First-principles data

Formula & Symmetry & Case & Method & V/N [Å³/atom] & measured \\
\hline
α-PbO2-type tin(IV) oxide & - & biaxially strained by -1.5% in the (100) plane & PET-OMAD-S+D3(BJ) (machine-learned potential) & 11.6 & unstrained SnO2 (P42/mnm): volume = 11.91 Å³/atom (diffraction) \\
Mn2Pt3Ni2 & Cm, no. 8 & - & PBEsol & 13.2 & - \\
Hg5ZnS2Te4 & P3m1 & - & PET-MAD-S 1.6 (machine-learned potential) & 31.1 & - \\
Sc2Al3SiGe & P1, no. 1 & - & PBEsol & 17.0 & - \\
AgTlVF6 & F-43m, no. 216 & biaxially strained by -3% in the (111) plane & r²SCAN & 16.9 & - \\
Mg4SSe2Te & Ama2 & - & N12 & 26.3 & - \\
Li4FeAs2 & Immm, no. 71 & - & LDA & 20.8 & - \\
TiCrAs & P-62m, no. 189 & - & MACE-MPA-0 (machine-learned potential) & 14.1 & - \\
Hg2Cd3Te5 & R3m & -1% biaxial strain in the (11-20) plane & SOGGA & 33.6 & - \\
ZrTi2SnTe8 & P2, no. 3 & - & rev-vdW-DF2 & 29.4 & - \\
CsVCl6 & F-43m, no. 216 & - & r²SCAN & 32.7 & - \\
Al4W5 & P-3m1, no. 164 & - & PET-OMAD-S (machine-learned potential) & 15.2 & - \\
C6H11NO5 & P1, no. 1 & uniaxial [010] strain of +1.5% & r2SCAN+D3(BJ) & 8.0 & unstrained C6H11NO5 (P1): volume = 8.15 Å³/atom (150 K, diffraction) \\
Mg3CdZn3O7 & R3m, no. 160 & biaxially strained by +1.2% in the (0001) plane & MACE-MPA-0 (machine-learned potential) & 13.1 & - \\
V4GaS8 & F-43m & -0.75% biaxial strain in the (001) plane & r²SCAN & 17.0 & unstrained V4GaS8 (F-43m): volume = 17.34 Å³/atom (diffraction) \\
ZrNb2Si3Ge3 & C2, no. 5 & - & SOGGA11 & 16.5 & - \\
KNi2Se2 & I4/mmm, no. 139 & - & vdW-DF3-opt1 & 19.2 & volume = 20.49 Å³/atom (diffraction) \\
Sb & Im-3m & at 2 GPa & SevenNet-l3i5 (machine-learned potential) & 26.5 & Sb (R-3m) at ambient pressure: volume = 29.99 Å³/atom (78 K, diffraction) \\
TiSiGe & Amm2, no. 38 & biaxially strained by +1.5% in the (010) plane & HISS & 15.0 & - \\
Zr3Pd4Si4 & Immm, no. 71 & - & HSE12 & 16.0 & - \\
Zn3P2O8 & P-1, no. 2 & uniaxial [010] strain of -2.25% & MACE-MPA-0 (machine-learned potential) & 11.7 & unstrained Zn3P2O8 (C2/c): volume = 12.80 Å³/atom (diffraction) \\
Mg3Cd2ZnTe6 & P-4m2, no. 115 & - & LDA & 32.1 & - \\
MgAg2Sn & P4/mmm, no. 123 & - & LDA & 18.2 & - \\
Y3InS6 & Cmc21, no. 36 & - & r²SCAN & 23.6 & - \\